DFT results

formula  space group  system  theory  result  experiment
HgZnS2  P3m1, No. 156  -  DFT-PBEsol  lowest optical phonon at the zone centre (negative if imaginary) 40.95 cm⁻¹  -
AlN  P63/mmc  started as NiAs type  DFT-PBE  volume 8.6 Å³ per atom  AlN (P63mc): volume = 10.43 Å³/atom (diffraction)
In4Ga2P5As  Pm, No. 6  +2% biaxial strain in the (100) plane, other dimensions held  HSE06@PBE  calculated band gap 0.78 eV  -
Ti2MoIrSi4  Pm, No. 6  -3% biaxial strain in the (001) plane  DFT-PBE  energy relative to the unstrained cell 18.38 meV/atom; mean in-plane stress, positive in tension -6.868 GPa  -
HfWO5  C2/m, No. 12  Cm order with 71% unlike pairs  DFT-PBEsol  volume 14.0 Å³ per atom  -
Mo2Se3Te  P3m1, No. 156  -1.2% biaxial strain in the (0001) plane  DFT (LDA)  calculated band gap 0.57 eV  Mo2Se3Te (alloy, P63/mmc): optical gap = 1.42 eV (1 layer, photoluminescence peak)
InAl2P3  P3m1  -  PBEsol+D3  calculated smallest direct gap 2.006 eV  -
wurtzite gallium bismuthide  -  -  revPBE  shear modulus (Hill average) 19.11 GPa; Young's modulus (Hill average) 48.20 GPa; elastic constant C11 61.80 GPa; elastic constant C12 23.21 GPa; elastic constant C13 15.86 GPa; elastic constant C33 68.93 GPa  -
cubic rubidium lead bromide  Pm-3m, No. 221  -  DFT (r2SCAN)  volume 41.4 Å³ per atom  -
shandite-type Co3Sn2S2  -  spins alternating (0001) planes  DFT-PBE  density of states within about 0.4 eV of the Fermi level 0.592 states/eV per atom; largest spin moment on one atom 0.275 μB; energy relative to the ferromagnetic start 11.12 meV per Co atom  Co3Sn2S2 (rhombohedral shandite, R-3m): ordered moment = 0.3 μB (for Co, earlier transport measurements as cited)
NaBiZr2O6  P4/mmm, No. 123  -  optB88-vdW  mean electron mass 0.43 electron masses  -
Ge3SiO8  P2/m, No. 10  -  DFT-PBE  volume 9.3 Å³ per atom  -